First-principles data

Zn4STe3 (space group R3m)
functional: PET-MAD-S 1.6 (machine-learned potential)
volume per atom: 26 Å3/atom

monoclinic Ge2 Hf1 O8 Sn1 (space group C2/m)
functional: MACE-MPA-0 (machine-learned potential)
volume per atom: 11 Å3/atom

Nb3Ru2Mo2 (space group R-3m)
functional: r2SCAN
volume per atom: 16 Å3/atom

Ti2MnIn (space group P4/mmm), at 8 GPa
functional: MS2
volume per atom: 15 Å3/atom

hexagonal calcium iridate (space group P6322), (0001) biaxial strain, ε = +1%
functional: OFR2
volume per atom: 14 Å3/atom
observed: unstrained CaIrO3 (Cmcm): volume 11.34 Å³/atom (diffraction)

cubic Au1 W3 (space group Pm-3n), -0.8% [111] uniaxial strain
functional: HSE06
volume per atom: 16 Å3/atom

Sc2AlGaN4 (space group Pm), at 20 GPa
functional: r2SCAN
volume per atom: 11 Å3/atom

monoclinic Ni2 Si1 V1 (space group P21/m)
functional: MS2
volume per atom: 11 Å3/atom

chalcopyrite copper thiogallate, -1% [110] uniaxial strain
functional: r2SCAN
volume per atom: 19 Å3/atom
observed: unstrained CuGaS2 (I-42d): volume 18.72 Å³/atom (diffraction)

rhombohedral Al1 Ga4 In1 N6 (space group R3), (11-20) biaxial strain, ε = -1%
functional: GFN1-xTB (tight binding)
volume per atom: 13 Å3/atom

NiAgCu2 (space group P2/m)
functional: EAM (force field)
volume per atom: 13 Å3/atom

trigonal Cu3 Ga2 (space group P-3m1)
functional: PBEsol
volume per atom: 14 Å3/atom

trigonal Ir1 La1 O6 Sb1 (space group P312)
functional: MACE-MPA-0 (machine-learned potential)
volume per atom: 14 Å3/atom

hexagonal ordered BCl1.5I1.5 (space group P-6), at 1 GPa
functional: r²SCAN+D3(BJ)
volume per atom: 31 Å3/atom

cubic caesium hydride (space group Pm-3m)
functional: PET-OMAD-S (machine-learned potential)
volume per atom: 26 Å3/atom
observed: CsH (Fm-3m): volume 32.40 Å³/atom (diffraction)

trigonal Al4 As3 Ga2 Sb3 (space group P3m1)
functional: PBEsol
volume per atom: 26 Å3/atom